HSE predicts that monoclinic In₂C₃ (C2/m) has an E_f of 0.86 eV/atom.

rVV10 gives rhombohedral GeTe (R-3m) a density of electronic states g(E) within roughly 0.2 eV on either side of the Fermi level of 0.057 states/eV per atom.

GGA-PBEsol gives tetragonal Ca₄BiTe₂Br (I4/mmm) (at 2 GPa) (remark: without LO-TO splitting) a highest optical phonon frequency at Γ of 198 cm^-1.

r²SCAN predicts that monoclinic Sr₂ZnO₂Br₂ (C2/m) (+0.5% biaxial strain in the (100) plane) has a volume per atom of 22.1 Å3/atom.

GGA-PBEsol gives Zn3Ga2O6 (R3m) (remark: doubtful) a static dielectric constant ε_0 of 12.5.

DSH predicts that cubic Cs₂LiYI₆ (Fm-3m) has a theoretical direct band gap of 5.318 eV.

HISS predicts that monoclinic Mg₂CoZn₂Cu (C2/m) has a theoretical energy band gap of 0.00 eV.

r²SCAN gives orthorhombic ordered Al₀.₅In₀.₅P (Pmn2₁) a volume per atom of 22.9 Å3/atom.

r2SCAN+SOC predicts that rhombohedral ZnGePAs (R3m) (at 2 GPa) has a density of electronic states g(E) within roughly 0.2 eV on either side of the Fermi level of 0.041 states/eV per atom.

r²SCAN gives NiAs-type MgS (remark: without LO-TO splitting) a highest optical phonon frequency at Γ of 416 cm^-1. In the lab, MgS (Fm-3m) shows a highest zone-centre phonon of 240 cm⁻¹ (infrared spectroscopy).

PBEsol+D3(BJ) predicts that orthorhombic PbHgTe₂ (Pmn2₁) (at 1 GPa) has a volume per atom of 28.8 Å3/atom.

HSE gives rhombohedral La₂GaTe (R-3m) a density of electronic states g(E) within roughly 0.2 eV on either side of the Fermi level of 0.460 states/eV per atom and a mean carrier speed at the Fermi energy of 4.938 10⁵ m/s.

DFT-LDA predicts that tetragonal In₂SnPb (I-4m2) (+2% uniaxial strain along [010], other dimensions held) (remark: without LO-TO splitting) has a highest optical phonon frequency at Γ of 99 cm^-1.

HSE predicts that Li2GeTe3 (Imm2) has a theoretical energy band gap of 0.61 eV.

GGA-PBEsol predicts that monoclinic Na₃AgBr₃I (Cm) has a bulk modulus of 16 GPa.

DFT-LDA gives Ta8In (I4/mmm) a density of electronic states g(E) within roughly 0.2 eV on either side of the Fermi level of 0.991 states/eV per atom.